HgGeSb2 in R3m by MACE-MPA-0 (machine-learned potential) -> volume 33.4 Å^3/atom
TiSn2Se6, atomically thin sheet, -1.5% uniaxial strain along the shortest lattice vector by PBE -> E(ε) − E(0) 1.579 meV per atom, σ_2D (uniaxial, tensile positive) -0.782 N/m
Cs2Ni2Cl3I3 in Cm, ferromagnetic (001) planes stacked antiferromagnetically by PBE -> volumetric mass density 4.157 g/cc, mean nearest-neighbour distance 2.775 Å
TaW3Si3Ge in Pmm2 by PBEsol -> density of states within about 0.2 eV of the Fermi energy 0.555 states/eV per atom
ScInO3 in R32 by MACE-MPA-0 (machine-learned potential) -> stiffness matrix element C44 68.09 GPa, Poisson's ratio from the Hill-averaged bulk and shear moduli 0.313, aggregate compressional wave velocity V_P 6.789 km/s, polycrystalline shear wave velocity 3.545 km/s, Debye characteristic temperature from elastic data 506.7 K
MoTeO6 in Pmn2_1, ε_biax = +1% in the (010) plane by rev-vdW-DF2 -> E(ε) − E(0) 1.723 meV per atom, average in-plane normal stress (+ tensile, − compressive) 2.385 GPa
BaFe2HfO6 in R3 by PBE -> directional harmonic mean hole mass ⟨1/m_h*⟩⁻¹ 2.011 m₀, maximum site-projected spin moment 3.738 Bohr magnetons
wurtzite-derived orthorhombic ZnSnN2 in Pna2_1 by LAK -> calculated E_gap 0.83 eV
Mg2SnGeO6 in R3, at 4 GPa by SevenNet-0 (machine-learned potential) (remark: without LO-TO splitting) -> highest optical phonon frequency at Γ 647 cm⁻¹
Al2PSb in R3m, Pm ordering, 50% unlike pairs by PBEsol -> volume 24.6 Å^3/atom
Li2H2PCl in Pm by vdW-DF (remark: doubtful: it includes the strain energy of another functional's geometry) -> enthalpy of formation -0.74 eV per atom
Mo6AlGa in Pm-3 by PET-MAD-S 1.6 (machine-learned potential) -> G_VRH 119.2 GPa, Young's modulus (Voigt–Reuss–Hill average) 293.6 GPa, stiffness matrix element C11 390.4 GPa, stiffness matrix element C12 78.58 GPa, stiffness matrix element C44 99.42 GPa, Poisson's ratio from the Hill-averaged bulk and shear moduli 0.232
Fe3Si in Pm-3m by LDA (VWN) -> magnetic moment 1.44 Bohr magnetons per atom; vs observed: Fe3Si (Fm-3m): saturation moment per atom 1.2 μB (saturation magnetization)
Cu2MgSiO4 in P-3m1, at 6 GPa by SevenNet-0 (machine-learned potential) -> volume 10.4 Å^3/atom
Mn5Fe5B4Si2 in Cm, ε_biax = -1% in the (001) plane by PBEsol -> magnetic moment 1.00 Bohr magnetons per atom
SnSe2, sheet by PBEsol -> electron affinity (EA) 5.24 eV
NaCrSe2 in C2/m, at 1 GPa by mBJ (remark: not the ground state; doubtful) -> electron effective mass m* 0.90 m₀
Mg5ZnO6 in C2/m, uniaxial [100] strain of -1.2% by PBEsol -> electron effective mass m* 0.33 m₀
SiGe in Pmma, +1.8% [010]/[100] shear strain by PBE -> calculated lowest direct bandgap 0.558 eV
WVP2I2 in P-6m2 by r2SCAN+rVV10 (remark: doubtful: it includes the strain energy of another functional's geometry) -> enthalpy of formation 0.20 eV per atom
GaAl4P5 in Imm2, -0.5% uniaxial strain along [010] by LAK -> calculated lowest direct bandgap 2.411 eV
CsLiNb2S6 in R32 by PBEsol -> enthalpy of formation -0.92 eV per atom
Ti3NbB4 in Pm, ε_biax = -1.2% in the (010) plane by PBE -> density of states within about 0.2 eV of the Fermi energy 0.459 states/eV per atom, E(ε) − E(0) 5.302 meV per atom, average in-plane normal stress (+ tensile, − compressive) -6.474 GPa
RbBe2BO3F2 in R32, uniaxial [0001] strain of -2% by LDA -> electron effective mass m* 0.54 m₀